compound  space group  system  method  remark  volume [Å³/atom]  measured
tantalum molybdenum nitride (TaMoN₂)  P3m1  -  DFT-PBEsol  -  10.2  -
La-Pt compound LaPt₅  P6/mmm  -  AM05  -  18.2  volume 18.42 Å³/atom (diffraction)
AlB7N8  Imm2  -  GFN1-xTB (tight binding)  doubtful: it relaxed to a cell whose proportions differ from the given one's by over 8%  10.8  -
α-quartz SiO2  P3121  -1.5% biaxial strain in the (0001) plane  DFT-PBE  -  13.0  unstrained SiO2 (P3221): volume 12.56 Å³/atom (298 K, diffraction)
Mn-Zn-Al compound Mn₂ZnAl  P4/mmm  -  PET-OMat-S (machine-learned potential)  -  13.3  -
cubic perovskite BZO  -  -1.2% equibiaxial strain in (110)  PET-MAD-S 1.6+D3(BJ) (machine-learned potential)  -  14.5  unstrained BaZrO3 (Pm-3m): volume 14.73 Å³/atom (diffraction)
WSiC₂  P4̄m2  -  DFT-PBE  -  12.0  -
MgSnSeTe  Ima2  -  DFT (LDA)  -  25.9  -